Simulation summary

cristobalite-type boron orthophosphate, gap: HSE06, wavelength: 589, thickness: 500 | an independent-particle absorption spectrum (r2SCAN, shifted to HSE06's gap) | theoretical offset of the absorption edge above Eg 0.97 eV | refractive index at 589 nm 1.58 | birefringence at 589 nm 0.013 [experiment: refractive index 1.597 (high-cristobalite type, at 589 nm, mean index), size of the birefringence 0.0056 (at 589 nm)]
LaLuAl2O6 (R32) | DFT-HSE06 | theoretical energy band gap 6.63 eV
Bi1 K1 Se2 (C2/c, #15) | DFT-r2SCAN | density 5.00 g/cm3 | decomposition energy (negative if stable) 47 meV per atom | E_coh 2.92 eV/atom
F6 K1 Na1 Pd1 (P4/nmm, #129) | DFT-r2SCAN | heat of formation -2.27 eV/atom
CsLi2YO3 (P63mc) | DFT-r2SCAN | magnetic moment per atom 0.00 μB per atom
Cs1 Na2 Sb1 (P-3m1, #164) | r2SCAN+rVV10 | magnetic moment per atom 0.00 μB per atom
Ni1 S6 Ti3 (P-31c, #163) | DFT-r2SCAN | density 3.82 g/cm3 | decomposition energy (negative if stable) -2 meV per atom | E_coh 5.04 eV/atom | DOS at the Fermi level 0.42 per eV per atom
Co1 Nb4 P1 (P4/mcc, #124) | DFT-PBE | magnetic moment per atom 0.00 μB per atom
lanthanum monoiodide (LaI) (P6_3/mmc, #194) | DFT-r2SCAN | heat of formation -1.26 eV/atom
copper aluminum telluride (CuAlTe2) (Pna2_1, #33) | DFT-HSE06 | theoretical min. direct gap 2.27 eV [experiment: CuAlTe2 (I-42d): band gap 2.06 eV (approximate)]
Au2 Br6 I1 Rb1 (P1, #1) | r2SCAN+rVV10 | heat of formation -0.52 eV/atom
Li1 Os2 Re1 (Fm-3m, #225) | DFT-r2SCAN | heat of formation 0.08 eV/atom
HfZr2TaTe2 (P4mm) | r2SCAN+rVV10 | density 9.21 g/cm3 | decomposition energy (negative if stable) 134 meV per atom | E_coh 5.92 eV/atom | DOS at the Fermi level 0.64 per eV per atom
Au1 Cl3 Li2 (R-3m, #166) | DFT-HSE06 | theoretical energy band gap 4.36 eV
In2 La1 Rh1 (Cmcm, #63) | DFT-PBE | volume 23.6 Å³ per atom [experiment: volume 22.85 Å³/atom (diffraction)]
O12 Si5 Ti1 (I-4m2, #119) | DFT-r2SCAN | density 1.66 g/cm3 | E_coh 6.46 eV/atom